First-principles data

Formula & Symmetry & Method & Result & experimental value \\
\hline
hexagonal yttrium monoaluminate & P6$_{3}$/mmc & B3LYP & lattice constant a 3.477 Å; lattice constant c 11.420 Å & a = 3.68, c = 10.52 Å (diffraction) \\
CsCl-type GaRh & - & SCAN & lattice constant a 2.989 Å & a = 3.006 Å (B2) \\
rhombohedral caesium germanium bromide & - & r2SCANh & lattice constant a 7.967 Å; lattice constant c 10.168 Å & a = 7.905, c = 9.976 Å (powder X-ray diffraction) \\
lanthanum hexaboride & Pm$\bar{3}$m & MS2 & lattice constant a 4.133 Å & a = 4.157 Å (single crystal, possible B vacancies, X-ray diffraction) \\